Crystal & Symmetry & Functional & Volume [Å³ per atom] & expt. \\
\hline
Ca$_2$HgGe & Fm-3m, No. 225 & r²SCAN & 25 & - \\
AgCu$_3$V$_4$O$_{12}$ & R3, No. 146 & r2SCAN+U & 10 & AgCu3V4O12 (Im-3): volume 9.64 Å³/atom (300 K, diffraction) \\
Ge$_3$Se$_2$S & P-3m1, No. 164 & r2SCAN+rVV10 & 23 & - \\
MoO$_2$ & I4$_1$/a, No. 88 & r²SCAN & 11 & MoO2 (P21/c): volume 10.83 Å³/atom (diffraction) \\
TiTa2W3Ru3Sn & P4/nmm & r²SCAN & 16 & - \\
CsGaP2 & P21/c & r²SCAN & 28 & - \\
(SF$_3$)(BF$_4$) & Pnma, No. 62 & optB86b-vdW & 13 & volume 13.77 Å³/atom (diffraction) \\
NaCuO$_2$ & Cmcm, No. 63 & r2SCAN+U & 13 & NaCuO2 (C2/m): volume 11.45 Å³/atom (diffraction) \\
TiNbAlB$_6$ & P-6m2, No. 187 & r²SCAN & 9 & - \\
NaYVWO$_6$ & P2$_1$, No. 4 & r2SCANh & 11 & - \\
CsLiZn2Br6 & P1 & r2SCAN+rVV10 & 30 & - \\
NiAs-type AlP & P6$_3$/mmc, No. 194 & r²SCAN & 16 & - \\
CaCu3Co4O12 & Im-3 & r²SCAN & 9 & - \\
TiAgAu$_3$ & Cm, No. 8 & LDA & 16 & - \\
CuAs$_2$ & Pnnm, No. 58 & r²SCAN & 17 & - \\
LiCa$_4$Ni$_3$H$_{12}$ & Im-3m, No. 229 & r²SCAN & 9 & - \\
TiTaO$_4$ & P-42$_1$m, No. 113 & HSE06 & 11 & - \\
Li6C3Cl2 & C2/m & PBEsol & 15 & - \\
NaCaTi$_2$W$_2$Co$_4$GeAs$_5$ & Pm, No. 6 & r²SCAN & 17 & - \\
MgCu2Si2 & I4/mmm & PBEsol & 15 & - \\
BiMgO3 & R3 & r²SCAN & 13 & - \\
L10 MnGa & - & r²SCAN & 14 & - \\
Sc15Os5C19 & P2/m & r2SCAN+rVV10 & 12 & - \\
Rb$_7$Na$_3$Er$_4$(IO$_3$)F$_{21}$ & R3m, No. 160 & r2SCAN+rVV10 & 17 & - \\